First-principles data

| compound | symmetry | case | experiment | method | result |
|---|---|---|---|---|---|
| orthorhombic SrPbO3 | - | - | volume = 14.54 Å³/atom (diffraction) | r2SCANh | mean atomic volume 14.6 Å³/atom |
| Th2S3 | Pnma, orthorhombic | - | - | LAK | magnetic moment 0.09 μB/atom |
| reedmergnerite (NaSi3BO8) | - | - | a = 7.839, b = 12.373, c = 6.807 Å (triclinic feldspar, B ordered in T1o, single crystal, 300 K, C-1 setting, single-crystal X-ray diffraction, on the paper's own axes) | r2SCAN+D4 | length of lattice vector a 6.801 Å; b-axis lattice constant 7.163 Å; c 7.416 Å; interaxial angle alpha 115.62 deg; angle β between lattice vectors a and c 100.59 deg; unit-cell parameter γ 106.98 deg |
| α-PdSn2 | - | - | a = 6.49, c = 24.39 Å (low-temperature, tI48) | MS2 | length of lattice vector a 6.545 Å; c 24.592 Å |
| BaSn2S5 | Pccn | on the r2SCAN+rVV10 structure | - | r2SCAN0 | calculated direct band gap 3.48 eV |
| GdNi | Cmcm, orthorhombic | - | formation enthalpy = -60 kJ/mol (by direct synthesis calorimetry) | r2SCAN0 | formation energy from the elements -0.17 eV/atom |
| alamosite (PbSiO3) | - | - | formation enthalpy = -1146 kJ/mol (monoclinic) | optB86b-vdW | formation energy from the elements -2.28 eV/atom |
| rock-salt NaF | Fm-3m, cubic | - | C44 = 28.1 GPa (rocksalt) | PBE+D3 | elastic stiffness c33 109 GPa; elastic stiffness c44 26.8 GPa; elastic stiffness c66 26.8 GPa |